First-principles data

crystal  space group  system  functional  remark  result  experimental value
PtS2  R-3m  -  SevenNet-l3i5+D3(BJ) (machine-learned potential)  doubtful: it relaxed to a cell whose proportions differ from the given one's by over 8%  mean atomic volume 20.8 Å3/atom  PtS2 (P-3m1): volume = 18.26 Å³/atom (diffraction)
MoTiSi₂C₄  P3m1  -  LDA  -  computed band gap 0.00 eV  -
InFe₂Nb₂  P4/mbm  -  BEEF-vdW  -  mean atomic volume 15.6 Å3/atom  -
Zn₃Cd₂Mg₃O₈  Cm  -  r²SCAN  -  mh* (harmonic average over directions) 1.039 m0  -
PtReSe₂Te₂  P3̄m1  -  r2SCAN+rVV10  -  enthalpy of formation -0.09 eV per atom  -
AlScAg₂S₂Te₂  C2  on the lattice of Ag2AlGaS2Te2  evGW@r2SCAN  -  computed smallest valence-to-conduction band gap at the same k-point 2.700 eV  -
Al₈Mo₂W  C2/m  -  PBEsol  -  density of states within about 0.4 eV of the Fermi energy 0.200 states/eV per atom  -
LiY2RuO6  P21/c  -  PBEsol  -  mean atomic volume 11.1 Å3/atom  -